{"formula": "BaScRhO6", "sg": "P-31c", "case": "ε_biax = -3% in the (0001) plane, all other strains zero", "xc": "r2SCAN meta-GGA", "average nearest-neighbour interatomic distance [Å]": 1.986, "shortest Rh–neighbor distance in the first coordination shell [Å]": 1.888, "d_max from Rh to its first coordination shell [Å]": 1.888}
{"formula": "NiAgCu2", "sg": "P2/m", "case": "+2% isotropic strain within the (100) plane", "xc": "SCAN", "DOS within ~0.2 eV of EF [states/eV per atom]": 0.477, "average electron speed at the Fermi level [10⁵ m/s]": 5.355, "energy relative to the unstrained structure [meV/atom]": 6.336, "direction-averaged in-plane stress σip (positive for tension) [GPa]": 4.849}
{"formula": "Ti2TaC", "sg": "P63/mmc", "case": "pressure: 20 GPa", "xc": "WC", "DOS within ~0.2 eV of EF [states/eV per atom]": 0.837}
{"formula": "PtCoGeSi", "sg": "Pm", "xc": "DFT (PBEsol)", "volume [Å³ per atom]": 14}
{"formula": "CrCo7", "sg": "P4/mmm", "case": "+1.5% isotropic strain within the (001) plane", "xc": "DFT (PBEsol)", "remark": "doubtful", "volume [Å³ per atom]": 10}
{"formula": "MnOs3Al2", "sg": "Cmmm", "case": "at 8 GPa", "xc": "DFT (PBEsol)", "DOS within ~0.2 eV of EF [states/eV per atom]": 0.610, "spin polarization near the Fermi level [%]": 20.25, "largest local magnetic moment (spin contribution) [μ_B]": 2.375}
{"formula": "VTaFe4", "sg": "F-43m", "xc": "r2SCAN meta-GGA", "calculated band gap Eg [eV]": 0.0}
{"formula": "ScBN2", "sg": "P3m1", "xc": "HSE06 hybrid DFT", "conduction-band effective mass [m_e]": 0.96}
{"formula": "KSbI4", "sg": "C2/m", "xc": "r2SCAN meta-GGA", "remark": "doubtful: it includes the strain energy of another functional's geometry", "heat of formation [eV/atom]": -1.0}
{"formula": "Hf2Pt3Ru3", "sg": "Pmmm", "xc": "MACE-MPA-0 (machine-learned potential)", "frequency of the lowest Γ-point optical mode (negative values denote imaginary frequencies) [cm⁻¹]": 82.50}
{"formula": "wurtzite ZnTe", "sg": "P63mc", "case": "-3% isotropic strain within the (11-20) plane", "xc": "Stillinger-Weber (force field)", "energy relative to the unstrained structure [meV/atom]": 13.84, "direction-averaged in-plane stress σip (positive for tension) [GPa]": -2.740}
{"formula": "3R-MoS2", "case": "+6.75% shear, axes [11-20] and [0001]", "xc": "PBEsol+DMFT", "highest long-lived on-site d-electron moment in the paramagnetic (PM) phase [μ_B]": 0.006, "max. d-shell μ_inst [μ_B]": 1.719}
{"formula": "OsPd8", "sg": "I4/mmm", "xc": "DFT (PBEsol)", "volume [Å³ per atom]": 14}
{"formula": "CdPb4Se3Te2", "sg": "Cm", "xc": "r2SCAN meta-GGA", "vt (polycrystal) [km s⁻¹]": 1.649, "θD from elastic constants [K]": 176.3}
{"formula": "Pb2TiBiSe6", "sg": "R-3", "case": "-3% biaxial strain in the (0001) plane", "xc": "HSE06 hybrid DFT", "calculated band gap Eg [eV]": 0.0}
{"formula": "V4CrS4", "sg": "I4/m", "xc": "DFT (PBEsol)", "DOS within ~0.2 eV of EF [states/eV per atom]": 0.654}
{"formula": "TiSn2S5Se", "sg": "Cm", "xc": "HSE06+D3", "calculated min. direct gap [eV]": 1.445}
{"formula": "C6I6", "sg": "P21/c", "expt.": "volume 25.07 Å³/atom (100 K, diffraction)", "xc": "r²SCAN+D3(BJ)-ATM", "volume [Å³ per atom]": 26}
{"formula": "Ti2CrRh", "sg": "P4/mmm", "xc": "LDA (VWN)", "calculated band gap Eg [eV]": 0.0}
{"formula": "Sr3Ga3Ge2TaO14", "sg": "P321", "xc": "HSE06 hybrid DFT", "volume [Å³ per atom]": 14}
{"formula": "Fe2CoNi4", "sg": "Imm2", "case": "constrained to the Fe2PtNi4 lattice", "xc": "r2SCAN meta-GGA", "net magnetic moment μ [μ_B/atom]": 1.5}
{"formula": "V4Mo3Ru2", "sg": "P-3m1", "xc": "PET-OMAD-S (machine-learned potential)", "frequency of the lowest Γ-point optical mode (negative values denote imaginary frequencies) [cm⁻¹]": 136.4}
{"formula": "Ru3Co4Ag", "sg": "Cm", "xc": "DFT (PBEsol)", "heat of formation [eV/atom]": 0.3}
{"formula": "ordered NbCoSi0.5Ge0.5", "sg": "P-4m2", "case": "[001] axis strained by +2.4%, remaining dimensions unchanged", "xc": "MACE-MPA-0 (machine-learned potential)", "energy relative to the unstrained structure [meV/atom]": 7.947, "uniaxial stress (+ tensile, − compressive) [GPa]": 6.688}
{"formula": "Y2H2BrI3", "sg": "P-3m1", "case": "ordered P-3m1 structure with 20% unlike-atom pairs", "xc": "r²SCAN+D3(BJ)", "conduction-band effective mass [m_e]": 0.89}
{"formula": "In3Ga2BAs6", "sg": "P3m1", "xc": "GFN1-xTB (tight binding)", "volume [Å³ per atom]": 23}
{"formula": "ordered Sc2Ni3Sn0.5Ge1.5", "sg": "Pm", "xc": "r2SCAN meta-GGA", "cell length a [Å]": 7.303, "unit-cell parameter b [Å]": 4.186, "lattice constant c [Å]": 7.412, "ρ_calc [g/cm^3]": 6.745, "average nearest-neighbour interatomic distance [Å]": 2.534, "conventional unit cell angle β [deg]": 109.3}
{"formula": "Pb2ScNbO6", "sg": "C2/m", "xc": "r2SCAN meta-GGA", "⟨dNN⟩ (Sc site, 6-fold coordination) [Å]": 2.115}
{"formula": "SbF3", "sg": "Fm-3m", "expt.": "SbF3 (Ama2): optical gap 4.3 eV (UV-vis-NIR absorption edge)", "xc": "WC", "calculated band gap Eg [eV]": 3.5}
{"formula": "Ni3PdTe8", "sg": "C2/m", "xc": "MACE-MPA-0 (machine-learned potential)", "volume [Å³ per atom]": 24}
{"formula": "CaH2", "sg": "Fm-3m", "case": "-0.5% biaxial strain in the (001) plane", "xc": "DFT-LDA", "energy relative to the unstrained structure [meV/atom]": 0.288, "direction-averaged in-plane stress σip (positive for tension) [GPa]": -0.561}
{"formula": "Sb4SSeTe4", "case": "sheet, +2% uniaxial strain along a shortest lattice vector, other dimensions held", "xc": "r2SCAN meta-GGA", "remark": "doubtful", "ionization energy [eV]": 5.2}